Computed values

- Na5Cl3Br2 (Immm): GGA-PBEsol volume 24 Å³/atom
- orthorhombic KAuS (Cmcm, orthorhombic): AM05 volume 29 Å³/atom [experiment: volume = 26.89 Å³/atom (diffraction)]
- MgZn3S2Se2 (P3m1), at 2 GPa: GGA-PBEsol volume 21 Å³/atom
- tetragonal SrMnCoAs2 (I-4m2, tetragonal), ε_biax = +0.8% in the (001) plane: MACE-MPA-0 (machine-learned potential) volume 19 Å³/atom
- L12 TaIr3, ε_biax = +0.75% in the (001) plane: GGA-PBEsol volume 15 Å³/atom [experiment: unstrained TaIr3 (Pm-3m): volume = 14.70 Å³/atom (diffraction)]
- tetragonal CuMnAs (P4/nmm), -1.5% biaxial strain in the (001) plane: MACE-MPA-0 (machine-learned potential) volume 14 Å³/atom
- InGaPSb (Pmm2), -1.2% biaxial strain in the (100) plane: GGA-PBE volume 28 Å³/atom
- cubic NiAs2: PET-OMAD-S (machine-learned potential) volume 16 Å³/atom [experiment: volume = 16.01 Å³/atom (diffraction)]
- hexagonal MoSeS (P-6m2, hexagonal): GFN1-xTB (tight binding) (remark: doubtful: it relaxed to a cell whose proportions differ from the given one's by over 8%) volume 19 Å³/atom
- monoclinic Ta5NbN3 (Cm, monoclinic), ε_biax = +1% in the (001) plane: PET-MAD-S 1.6 (machine-learned potential) volume 13 Å³/atom
- tetragonal CoNi3 (I4/mmm, tetragonal), ε_[001] = +3%, uniaxial: MACE-MPA-0 (machine-learned potential) volume 11 Å³/atom
- Ti3Pd3GeSi2 (P-62m), -1.2% biaxial strain in the (0001) plane: r²SCAN volume 15 Å³/atom
- trigonal ordered Mg0.5Hg0.5O (P3m1, trigonal): DFT-LDA volume 14 Å³/atom
- CdZnO2 (Pmc21), +2% uniaxial strain along [001]: PET-OMAD-S (machine-learned potential) volume 14 Å³/atom
- orthorhombic SrPbTi2O6 (Pmm2, orthorhombic): SevenNet-l3i5 (machine-learned potential) volume 14 Å³/atom
- monoclinic ordered NiSi0.25Ge0.75 (Pm, monoclinic), ε_biax = -0.8% in the (100) plane: DFT-LDA volume 12 Å³/atom